Calculated properties

spinel NiCo<sub>2</sub>S<sub>4</sub> | CHGNet 0.3.0 (machine-learned potential) | volume: 15 Å³/atom
cubic ZrSiO<sub>4</sub> (F-43m, cubic) | PBE | volume: 24 Å³/atom; vs observed: ZrSiO4 (I41/amd): volume = 10.90 Å³/atom (diffraction)
rhombohedral Zn<sub>5</sub>SSe<sub>2</sub>Te<sub>2</sub> (R3m, rhombohedral), uniaxial [11-20] strain of +1.2% | PBE | volume: 25 Å³/atom
D022 TaGa<sub>3</sub> | r2SCAN | volume: 16 Å³/atom; vs observed: volume = 16.05 Å³/atom (diffraction)
orthorhombic SrCu<sub>2</sub>O<sub>3</sub> (Cmmm, orthorhombic), (010) biaxial strain, ε = -3.6% | PET-MAD-S 1.6 (machine-learned potential) | volume: 13 Å³/atom
CsRbPtCl6 (F-43m) | r2SCAN | volume: 29 Å³/atom
tetragonal Ba<sub>3</sub>Bi<sub>2</sub>O<sub>6</sub> (I4/mmm, tetragonal) | PBEsol | volume: 19 Å³/atom
KI (Pm-3m) | PBEsol | volume: 38 Å³/atom; vs observed: KI (Fm-3m): volume = 44.09 Å³/atom (diffraction)
t-HfO<sub>2</sub> | PET-OMAD-S (machine-learned potential) | volume: 11 Å³/atom; vs observed: HfO2 (P21/c): volume = 11.53 Å³/atom (diffraction)
rhombohedral AgFeHf<sub>2</sub>O<sub>6</sub> (R3, rhombohedral) | PBE | volume: 12 Å³/atom
Si4GeSn3 (R3m), -1.6% biaxial strain in the (0001) plane | GFN1-xTB (tight binding) | volume: 26 Å³/atom
tetragonal CsAgF<sub>3</sub> (I4/mcm, tetragonal) | WC | volume: 17 Å³/atom; vs observed: volume = 17.94 Å³/atom (diffraction)